DFT results

crystal, symmetry, case, functional, remark, result, observed
Mn2AlB2 MAB phase, -, biaxially strained by +1.2% in the (001) plane, r2SCAN, -, computed band-gap energy 0.00 eV, "unstrained Mn2AlB2 (Cmmm): band gap = 0 eV (metallic, no gap)"
Ge6TeSe3S2, P1, "(001) biaxial strain, ε∥ = -3%, ε⊥ = 0", PBEsol, -, ⟨dNN⟩ 2.559 angstrom; smallest first-neighbour distance of germanium 2.475 angstrom; d_max from Ge to its first coordination shell 3.049 angstrom, -
CH6BF4N3, R3m, 2 GPa, rVV10, doubtful, electron band mass 2.24 mₑ, -
RuCo2NiAl2, P3m1, 2.5 GPa, HSE06, -, computed band-gap energy 0.00 eV, -
TeAsBr, C2/m, -, LAK, -, electron band mass 0.27 mₑ, -
K4Ag3AuZr2S8, C2, "+1.6% [001] uniaxial strain, lateral dimensions fixed", r2SCAN, -, electron band mass 0.40 mₑ, -
cubic antiperovskite Ca3GeO, Pm-3m, +3% biaxial strain in the (001) plane, r2SCAN, -, V/N 22.0 Å3/atom, unstrained Ca3GeO (Pm-3m): volume = 21.14 Å³/atom (diffraction)
Ca2LaPt2PdSn3, Amm2, -, r2SCAN, without LO-TO splitting, highest optical phonon frequency at Γ 200 cm-1, -
Sc2Te3, Fddd, "+3.6% shear, axes [100] and [001]", SCAN0, -, computed band-gap energy 1.48 eV, -
C12H8N2Te4, P-1, 2 GPa, MS1, -, computed band-gap energy 0.00 eV, -
K4Sn4As2BiSb, I4mm, -, r2SCAN, -, V/N 35.9 Å3/atom, -
Ti2VCr2N5, R3m, -, PBEsol, -, V/N 8.8 Å3/atom, -
TaMn4Al3, P4/mmm, -, rSCAN, -, average DOS within approximately ±0.2 eV of the Fermi level 0.699 states/eV per atom; spin polarization ratio near the Fermi energy -19.66 %; maximum spin magnetic moment on a single atom 3.231 μB, -
ordered Mg0.5Cd0.5Se, Amm2, biaxially strained by +0.5% in the (100) plane, HSE06, -, "computed minimum direct energy gap 2.335 eV; median of the optical transition energies 6.707 eV; E(ε) − E(0) 0.074 meV/atom; average in-plane normal stress (+ tensile, − compressive) 0.186 GPa", -
C4H5IN2O, P-1, biaxially strained by -1.5% in the (010) plane, rVV10, doubtful, electron band mass 1.34 mₑ, -
Be2ZnCd2SSe4, Cm, ordered Cm structure with 67% unlike-atom pairs, PBEsol+D3(BJ), -, computed band-gap energy 1.40 eV, -